Calculated properties

Task: estimate the r2SCAN+rVV10 result for BiSbTe3 (space group R3m).
Answer: frequency of the lowest-lying optical mode 42 cm^-1 and highest zone-centre vibrational frequency including the LO shift 166 cm^-1

Q: What does r²SCAN give for Pd5Al6 (space group P-3m1)?
A: The shear modulus is 58 GPa and the Young's modulus is 153 GPa.

Task: estimate the r²SCAN result for the (211) surface of BaNdAlO4 (space group I4mm).
Answer: surface energy 1.18 J/m2

Task: estimate the TASK result for MoSeS (space group P-3m1).
Answer: theoretical offset of the lowest direct gap above the band gap from the TASK meta-GGA 0.74 eV

Task: estimate the DD-RSH-CAM with spin-orbit coupling result for RbSbTeO6 (space group Imma).
Answer: theoretical difference between the lowest direct and fundamental band gaps (E_dir − E_g) in DD-RSH-CAM 0.26 eV

Task: estimate the Meep, on r2SCAN result for LiMgCr4Se8 (space group F-43m).
Answer: extinction ratio of the wire-grid polariser at a wavelength of 365 nm 17.6 dB and wire-grid transmittance T at λ = 365 nm 70 %

Q: What does r²SCAN give for Pd4Sn (space group I4/m)?
A: The atomic volume is 15.8 Å³ per atom.

Q: What does r2SCAN with the coupling to phonons give for NaCl-type LaO?
A: The γ (r2SCAN) is 5.20 mJ/(mol K²).

Q: What does HSE give for Al2Te4O11 (space group P2_1/c)?
A: The optical dielectric constant is 3.64, the min. optical phonon freq. (Γ point) is -31 cm^-1 and the highest zone-centre vibrational frequency including the LO shift is 889 cm^-1.

Task: estimate the Boltzmann equation in the hybrid HSE06 result for Cu2GaTe3 (space group Cc) (remark: without scattering by electrons; metallic, and in good metals electrons carry most of the heat; the lattice part leaves out scattering by electrons, so may be too high).
Answer: ratio of κ_L along the most conductive direction to that along the least conductive at 300 K (Boltzmann transport, HSE06) 1.10, lowest directional lattice thermal conductivity at 300 K from the Boltzmann transport equation with HSE06 8.50 W/(m·K) and κ_l,avg (HSE06, T = 300 K) 8.79 W/(m·K)

Q: What does r²SCAN give for alpha-Zn3V2O8?
A: The incompressibility is 131 GPa.
As measured, it has a bulk modulus of 115 GPa (powder, high-pressure XRD to 15 GPa).

Q: What does r²SCAN give for the (10-11) surface of Gd3WO6(BO3) (space group P6_3)?
A: The surface energy is 1.10 J/m2.